With PBEsol, we obtain for CuAg (P21/m) (remark: without LO-TO splitting) a maximum zone-center phonon frequency (no LO-TO splitting) of 207 cm⁻¹.
With LDA, we obtain for NaCl-type plutonium antimonide a V/N of 28.1 Å³/atom. Measurements on PuSb (Fm-3m) find a volume of 30.15 Å³/atom (diffraction).